Simulation summary

Task: estimate the BLYP result for body-centered cubic vanadium metal.
Answer: net magnetization 0.00 μB/atom

Q: What does SCAN give for T′-phase neodymium copper oxide (remark: in its own antiferromagnetic order; 4f moments left out)?
A: The net magnetization is 0.00 μB/atom.

Q: What does r²SCAN0 give for manganese distannide (space group I4/mcm)?
A: The net magnetization is 1.25 μB/atom.

Q: What does vdW-DF3-opt2 give for hexagonal close-packed yttrium?
A: The net magnetization is 0.00 μB/atom.

Q: What does r2SCAN give for GdCd4O10B3 (space group Cm)?
A: The net magnetization is 0.39 μB/atom.

Task: estimate the r²SCANh result for yttrium nickel borocarbide (space group I4/mmm).
Answer: net magnetization 0.05 μB/atom

Task: estimate the vdW-DF-cx result for molybdenum(III) bromide (space group Pmmn) (remark: in its own antiferromagnetic order).
Answer: net magnetization 0.00 μB/atom

Task: estimate the r²SCAN+rVV10 result for FeSb2O4 (space group P42/mbc) (remark: in its own antiferromagnetic order).
Answer: net magnetization 0.00 μB/atom

Task: estimate the PBE result for Al20Ti2La (space group Fd-3m).
Answer: net magnetization 0.00 μB/atom

Q: What does optB86b-vdW give for Ti5Ge3 (space group P6_3/mcm)?
A: The net magnetization is 0.00 μB/atom.

Q: What does AM05 give for CeTe3 (space group Cmcm) (remark: in its own antiferromagnetic order)?
A: The net magnetization is 0.00 μB/atom.

Q: What does PBE0 give for CoLuC2 (space group Amm2)?
A: The net magnetization is 0.00 μB/atom.

Task: estimate the r²SCAN+D4 result for Fe2BP3O12 (space group P6_3/m) (remark: in its own antiferromagnetic order).
Answer: net magnetization 0.00 μB/atom

Task: estimate the revPBE result for molybdenum(III) sulfide (space group P2_1/m).
Answer: net magnetization 0.00 μB/atom

Q: What does PBE+U give for manganese(II) aluminate spinel (remark: in its own antiferromagnetic order)?
A: The net magnetization is 0.00 μB/atom.

Task: estimate the revPBE result for copper iron diselenide (space group P-42m) (remark: in its own antiferromagnetic order).
Answer: net magnetization 0.00 μB/atom

Q: What does BLYP give for GaV4S8 (space group F-43m)?
A: The net magnetization is 0.38 μB/atom.
Experiment gives it a saturation moment per atom of 0.062 μB.

Task: estimate the revPBE+D3 result for CsCl-type RhHf.
Answer: net magnetization 0.00 μB/atom

Task: estimate the BLYP result for half-Heusler titanium cobalt antimonide (space group F-43m).
Answer: net magnetization 0.00 μB/atom

Q: What does r²SCAN+rVV10 give for CuNd2BaO5 (space group P4/mbm) (remark: 4f moments left out)?
A: The net magnetization is 0.11 μB/atom.

Q: What does HSE06 give for D8₈ Mn5Si3?
A: The net magnetization is 2.08 μB/atom.

Task: estimate the vdW-DF3-opt2 result for rutile-type manganous fluoride (remark: in its own antiferromagnetic order).
Answer: net magnetization 0.00 μB/atom

Q: What does rVV10 give for triclinic cupric tungstate (space group P-1) (remark: in its own antiferromagnetic order)?
A: The net magnetization is 0.00 μB/atom.

Q: What does r²SCAN+D3 give for Mg2EuSb2 (space group P-3m1) (remark: in its own antiferromagnetic order)?
A: The net magnetization is 0.00 μB/atom.
When it is measured, the saturation moment per atom is 1.4 μB (trigonal CaAl2Si2-type, single crystal, in a saturating field, 1.8 K, isothermal magnetization up to 5.5 T).